Mg2SiGeP2As2 [P1], P1 order with 58% unlike pairs by r2SCAN -> hole effective mass (harmonic mean over directions) 0.315 m_e, E_rel (reference: C2 ordering, 67% unlike pairs) -0.373 meV/atom
YInGaN3 [Imm2] by r2SCAN+rVV10 -> cell volume per atom 12.3 A^3/atom
skippenite (Bi2Se2Te) by HSE06+D3(BJ) -> theoretical minimum direct energy gap 1.062 eV, total energy with respect to the Pm structure 9.25 meV/atom; vs experiment: Bi2Se2Te (alloy, R-3m): band gap = 0.25 eV (ARPES at 10-80 K)
NiPt2Pd3Fe2 [Amm2], -1.5% uniaxial strain along [010] by r2SCAN (remark: doubtful) -> ΔE vs. the undeformed cell 2.576 meV/atom
Al3B4N5As2 [Imm2] by mBEEF -> cell volume per atom 9.8 A^3/atom
Ga4Al3N3As4 [Imm2], +2% biaxial strain in the (010) plane by r2SCAN -> unit cell dimension a 3.741 angstrom, lattice parameter b 3.633 angstrom, cell length c 35.93 angstrom, density 4.771 g/cc, mean nearest-neighbor separation 2.204 angstrom, minimum distance from Ga to its nearest neighbors 2.042 angstrom
Ba5Mg [Cmmm] by LDA -> electronic DOS in a window of about ±0.2 eV centered on the Fermi energy 1.421 states/eV per atom
CSe2 [P4_2/mnm], at 2 GPa by HSE06+D3 -> lowest optical-branch frequency at the BZ center (negative for an imaginary mode) 39.49 cm^-1
ZnAu2SiS3Te [Cm] by PBEsol -> density 6.699 g/cc, mean nearest-neighbor separation 2.292 angstrom, unit cell dimension a 8.347 angstrom, lattice parameter b 7.702 angstrom, cell length c 6.770 angstrom, interaxial angle β in the conventional cell 125.9 degrees
NbTaO5 [Pm], +2.4% biaxial strain in the (001) plane, other dimensions held by r2SCAN -> average in-plane stress (σxx + σyy)/2 (tensile > 0) 12.41 GPa
Ni2Co3Fe3 [Fmmm], on the lattice of Fe3Co3Pd2 by r2SCAN (remark: doubtful: it relaxed to a cell whose proportions differ from the given one's by over 8%) -> magnetic moment per atom 2.01 μ_B/atom
Ag2Sn3SiAs6 [P1] by MACE-MPA-0 (machine-learned potential) -> cell volume per atom 26.9 A^3/atom